Simulation summary

At the r2SCAN level, Al1 F8 Li5 (P4332, #212) shows a shear modulus of 31 GPa and a Young's modulus of 81 GPa.

According to r2SCAN+U+rVV10, tenorite (CuO) has a shear modulus of 35 GPa and a Young's modulus of 97 GPa. When it is measured, the shear modulus is 47 GPa (polycrystal, measured elastic data extrapolated to full density) and the Young's modulus is 125 GPa (polycrystal, measured elastic data extrapolated to full density).

At the r2SCAN level, Al1 Au1 Zn1 (F-43m, #216) shows a shear modulus of 18 GPa and a Young's modulus of 52 GPa.

According to r2SCAN, Ag3 O7 Si2 Y1 (P63/m, #176) has a shear modulus of 30 GPa and a Young's modulus of 82 GPa.

At the r2SCAN level, K2 Pd1 S12 Si5 (P4/mbm, #127) shows a shear modulus of 9 GPa and a Young's modulus of 21 GPa.

According to r2SCAN, Cu9Mg2InSn4Te16 (P-4) has a shear modulus of 20 GPa and a Young's modulus of 54 GPa.

According to r2SCAN+rVV10, Ca3 Mg1 Te4 (R-3m, #166) has a shear modulus of 27 GPa and a Young's modulus of 68 GPa.

According to r2SCAN, S2 Si1 (I-42d, #122) has a shear modulus of 4 GPa and a Young's modulus of 10 GPa.

According to r2SCAN, Ag2 As7 In8 Te3 (Cm, #8) has a shear modulus of 20 GPa and a Young's modulus of 54 GPa.

According to r2SCAN, Al1 F6 Rh1 (Fm-3m, #225) has a shear modulus of 57 GPa and a Young's modulus of 149 GPa.

According to r2SCAN, ordered NiGe0.5Si0.5 (Pmn21, #31) has a shear modulus of 78 GPa and a Young's modulus of 203 GPa.

According to r2SCAN, Ir1 Pt1 (P4/nmm, #129) has a shear modulus of 134 GPa and a Young's modulus of 352 GPa.

At the r2SCAN+U level, Ca1 Mn1 O2 (R-3m, #166) shows a shear modulus of 67 GPa and a Young's modulus of 172 GPa.

According to r2SCAN, In1 Se2 Tl1 (R-3m, #166) has a shear modulus of 22 GPa and a Young's modulus of 56 GPa.

According to r2SCAN, TiNiRh2 (P4/mmm) has a shear modulus of 119 GPa and a Young's modulus of 305 GPa.

At the r2SCAN level, Ca12Ga8Al3Si12AsN36 (P1) shows a shear modulus of 85 GPa and a Young's modulus of 218 GPa.

At the r2SCAN level, Ca2Pd3O5 (Cccm) shows a shear modulus of 61 GPa and a Young's modulus of 162 GPa.

At the r2SCAN level, Ag1 Cs1 S3 Zr1 (P21/m, #11) shows a shear modulus of 19 GPa and a Young's modulus of 49 GPa.

At the r2SCAN level, NaAg3Hg2Ge2S8 (P-4) shows a shear modulus of 13 GPa and a Young's modulus of 35 GPa.

At the r2SCAN level, Lu3Y3MoSb2 (P-62m) shows a shear modulus of 43 GPa and a Young's modulus of 106 GPa.

According to r2SCAN, As1 Mg2 Rb2 Sb1 (P4mm, #99) has a shear modulus of 16 GPa and a Young's modulus of 39 GPa.

According to r2SCAN+rVV10, Mg9 S2 Se5 Te2 (Pmn21, #31) has a shear modulus of 17 GPa and a Young's modulus of 45 GPa.

At the r2SCAN level, Ca1 Ir1 O3 (R-3, #148) shows a shear modulus of 45 GPa and a Young's modulus of 124 GPa.

At the r2SCAN level, As7 Be8 Mn1 Na7 O32 Si1 (P1, #1) shows a shear modulus of 42 GPa and a Young's modulus of 105 GPa.

At the r2SCAN level, LuCuZn2O4 (R-3m) shows a shear modulus of 42 GPa and a Young's modulus of 115 GPa.

According to r2SCAN+rVV10, SiBCP (P3m1) has a shear modulus of 172 GPa and a Young's modulus of 398 GPa.

At the r2SCAN level, NaTaTe2 (P63/mmc) shows a shear modulus of 32 GPa and a Young's modulus of 80 GPa.

At the r2SCAN level, ZnGa2SiP4 (I-42m) shows a shear modulus of 59 GPa and a Young's modulus of 145 GPa.

At the r2SCAN level, Ce1 Si1 (I41/amd, #141) shows a shear modulus of 39 GPa and a Young's modulus of 98 GPa.

At the r2SCAN level, ordered Ga0.5Al1.5O3 (Cm, #8) shows a shear modulus of 103 GPa and a Young's modulus of 264 GPa.

At the r2SCAN level, BaGeC (Immm) shows a shear modulus of 33 GPa and a Young's modulus of 81 GPa.

According to r2SCAN, CsPtGa4Sn2 (P4/mmm) has a shear modulus of 16 GPa and a Young's modulus of 41 GPa.